DFT results

Crystal & Symmetry & Case & Theory & Remark & Result & measured \\
\hline
delafossite AlCuO2 & R-3m & P_Al, site fraction 1/16 & DD-r2SCANH & - & calculated largest energy gap near the Fermi level 3.201 eV; calculated HOMO-LUMO gap 3.201 eV & - \\
trirutile VTa2O6 & - & Lu_Ta, site fraction 1/8 & r2SCAN+D3(BJ) & not the ground state & calculated largest energy gap near the Fermi level 0.468 eV; calculated HOMO-LUMO gap 0.000 eV & - \\
h-InYO3 & - & Au_In, site fraction 1/6 & r2SCAN0 & - & calculated largest energy gap near the Fermi level 3.209 eV; calculated HOMO-LUMO gap 3.209 eV & undoped InYO3 (P63cm): band gap = 3.8 eV (powder, diffuse reflectance edge) \\
monoclinic SrAlNbO5 (strontium aluminum niobium oxide) & C2/c & Zn_Al, site fraction 1/4 & HSE06 hybrid DFT & - & calculated largest energy gap near the Fermi level 3.224 eV; calculated HOMO-LUMO gap 0.855 eV; net spin magnetic moment per cell 1 Bohr magnetons; max. atomic spin moment m_s 0.385 Bohr magnetons & - \\
Al4AsSb3 & I-42m & - & DD-r2SCANH & - & calculated largest energy gap near the Fermi level 1.825 eV; calculated HOMO-LUMO gap 1.825 eV & - \\
orthorhombic InS & - & Be_S, site fraction 1/16 & HSE06 hybrid DFT & doubtful & calculated largest energy gap near the Fermi level 1.272 eV; calculated HOMO-LUMO gap 1.272 eV & undoped InS (Pnnm): band gap = 1.9 eV (single crystal, 300 K, optical measurements) \\
tetragonal CsInBr3 (cesium indium bromide) & I4/mmm & - & DFT-LDA & - & calculated largest energy gap near the Fermi level 0.733 eV; calculated HOMO-LUMO gap 0.733 eV & - \\
alpha-NiK3O2 & - & neutral Vac_K (4-fold site), 24-atom supercell & HSE06 hybrid DFT & doubtful & calculated largest energy gap near the Fermi level 1.049 eV & - \\